* HfTiNb6 (Cmmm), point defect Ta_{Nb} (next to 2 Hf, 10 Nb and 2 Ti), substituted fraction x = 1/24: PET-OMat-S (machine-learned potential) substitutional energy 0.0 eV
* (100)-oriented SrAgTeF surface (P4/nmm), thickness t = 10.7 Å: HISS calculated bandgap energy 1.6 eV
* Ta2Si (I4/mcm), point defect Ru_{Ta}, substituted fraction x = 1/16: r2SCAN+SOC D(E) averaged from about 0.4 eV below to about 0.4 eV above EF 0.519 states/eV per atom
* (010)-oriented Ba2Sr3Pd surface (Immm), thickness t = 11.9 Å: r2SCAN+rVV10 E_vac − EF 2.5 eV
* TiVMoPt (F-43m), (110) surface, 8.7 Å film: r²SCAN surface energy 2.4 J/m2
* (100)-oriented Cu2Ge3O8 surface (C2/m), thickness t = 14.4 Å: HSE06 (remark: not the ground state) ionization potential 7.3 eV
* B4CO4 (I-4): GGA-PBEsol volume per atom 7 Å3/atom
* PdNi5Se8 (I-4m2), point defect Vac_{Se}^{0} (next to 4 Ni), 28-atom cell, chemical potentials of the pure elements: rVV10 (remark: doubtful: it includes the strain energy of another functional's geometry) defect formation enthalpy ΔHf 1.7 eV
* Sr2Au5Al5 (Pmmm), point defect In_{Al} (next to 3 Al and 5 Au), substituted fraction x = 1/10: HSE06 substitutional energy 0.4 eV
* (11-20)-oriented Hg2ZnSTe2 surface (P3m1), thickness t = 8.7 Å: HSE06 calculated bandgap energy 1.7 eV
* Mo3WS4Se4 (Pm): rev-vdW-DF2 median photon energy of the optical transitions 3.728 eV, energy of mixing ΔE_mix (reference states: WSSe and MoSSe, both in space group Pnnm) -0.989 meV atom⁻¹
* Hf7C3 (R-3m), point defect Vac_{Hf}^{0} (site 2 of 4), calculated in a cell of 30 atoms: HSE06 D(E) averaged from about 0.4 eV below to about 0.4 eV above EF 0.457 states/eV per atom
* B3AlNAs3 (Amm2): GGA-PBEsol G_VRH 101.3 GPa, VRH-averaged elastic modulus E 244.2 GPa, largest normal-mode wavenumber at the simulation cell's Brillouin-zone center 755.5 cm^-1, Poisson's ratio (Voigt–Reuss–Hill average) 0.205, vL (polycrystal) 7.618 km s⁻¹, speed of sound (shear waves, polycrystal) 4.641 km s⁻¹
* 211 MAX phase Ta2AlC, point defect Ag_{Ta}, substituted fraction x = 1/16: HSE06 D(E) averaged from about 0.4 eV below to about 0.4 eV above EF 0.261 states/eV per atom
* (110)-oriented CaY2Se4 surface (Imma), thickness t = 8.7 Å: HSE06 ionization potential 5.7 eV
* InGa5P6 (R3), point defect In_{Ga}^{0} (site 1 of 3), calculated in a cell of 24 atoms: r²SCAN mean radial displacement of the defect's first coordination shell (positive outward) 0.139 Å, maximum host-atom displacement 0.141 Å
* kesterite-type Cu2ZnGeS4, point defect Si_{Zn}, substituted fraction x = 1/5: r²SCAN substitutional energy 3.0 eV
* Sb2SeTe2 (P2/m): PET-OMat-S+D3(BJ) (machine-learned potential) compression modulus 31 GPa; vs lab value: Sb2SeTe2 (R-3m): bulk modulus = 44 GPa (powder, high-pressure X-ray diffraction)
* Hf2Zr3Se7Te3 (Cm): rVV10 volume per atom 28 Å3/atom
* VIr3In2 (P4/mmm), (110) surface, 6.2 Å film: LDA E_vac − EF 4.7 eV
* FeCo4Ge (C2/m): SevenNet-l3i5 (machine-learned potential) (remark: without LO-TO splitting) ω_max(Γ) 247 cm^-1
* (110)-oriented MgZnTe2 surface (I-42d), thickness t = 15.5 Å: r2SCAN+rVV10 surface energy 0.5 J/m2
* Ti5TaN6 (C2/m), neutral He interstitial, 36-atom cell, from the pure elements: r²SCAN defect formation enthalpy ΔHf 5.0 eV
* Hf3Ta4NbC8 (Cm), point defect N_{C} (site 2 of 8), substituted fraction x = 1/24: r²SCAN substitutional energy -1.5 eV